Calculated properties

AgIn in R-3m, (0001) biaxial strain, ε = +3%
functional: PBEsol
mean density of states in a window of roughly ±0.2 eV centred on EF: 0.381 states/eV per atom
mean in-plane normal stress in the tension-positive convention: 2.529 GPa

ordered SnS1.75Se0.25 in P3m1
functional: PET-MAD-S 1.6+D3(BJ) (machine-learned potential)
remark: without LO-TO splitting
maximum zone-center phonon frequency (no LO-TO splitting): 368 cm^-1

cubic BTO, (001) biaxial strain, ε = -1.6%
functional: GW (G0W0@PBE)
theoretical Eg^dir: 3.136 eV
observed: unstrained BaTiO3 (Pm-3m): band gap = 3.41 eV (thermal gap from high-temperature equilibrium conductivity (above 600 C), conductivity minimum vs PO2)

YGe2InTe5 in P3m1, (0001) biaxial strain, ε = -3%
functional: rev-vdW-DF2
strain perpendicular to the (0001) plane: 2.366 %

Li2MnCd2Si3 in Pn-3m
functional: PBE
E_f: 0.29 eV per atom

BaSrRu2O6 in Imm2
functional: SevenNet-l3i5 (machine-learned potential)
mean atomic volume: 13.1 Å³/atom

gray tin (tin), -1.5% [111] uniaxial strain
functional: PBEsol
mean atomic volume: 34.4 Å³/atom
observed: unstrained Sn (Fd-3m): volume = 34.19 Å³/atom (diffraction)

GeO2 (germania) in I4_1/amd
functional: LDA
remark: without LO-TO splitting
maximum zone-center phonon frequency (no LO-TO splitting): 825 cm^-1
observed: GeO2 (rutile-type, P42/mnm): highest zone-centre phonon = 873 cm⁻¹ (300 K, micro-Raman spectroscopy)

Ba2InNbO6 (barium indium niobate) in P4/mmm
functional: r2SCAN
E_f: -2.84 eV per atom

Ru3Rh in Pm-3m
functional: PBE+D3(BJ)
remark: without LO-TO splitting
maximum zone-center phonon frequency (no LO-TO splitting): 186 cm^-1

B4 zinc(II) oxide, -1% [11-20] uniaxial strain
functional: PBE
theoretical Eg: 0.70 eV
observed: unstrained ZnO (P63mc): band gap = 3.44 eV

BaCa2Ti3O9 in Cmmm
functional: PBE
E_f: -3.08 eV per atom